Calculated properties

According to DFT-LDA, Ga2AlNAs2 in I-4m2 (remark: without LO-TO splitting) has an ω_max(Γ) of 470 cm^-1. According to GFN1-xTB (tight binding), Ga3Al2P3As2 in R3m (shear strain of +3% between the [0001] and [1-100] directions) has a strain energy per atom of 1.873 meV atom⁻¹ and a shear stress σ_s of 0.887 GPa. At the GGA-PBE level, zinc-blende ZnS in F-43m (-1% biaxial strain in the (111) plane) (remark: without LO-TO splitting) shows an ω_max(Γ) of 270 cm^-1. In the lab, unstrained ZnS (F-43m) shows a highest zone-centre phonon of 277 cm⁻¹ (Raman scattering at room temperature). At the PBE+D3 level, alpha-BeCl2 in Ibam shows a V/N of 23 Å3/atom. As measured, it has a volume of 22.58 Å³/atom (diffraction).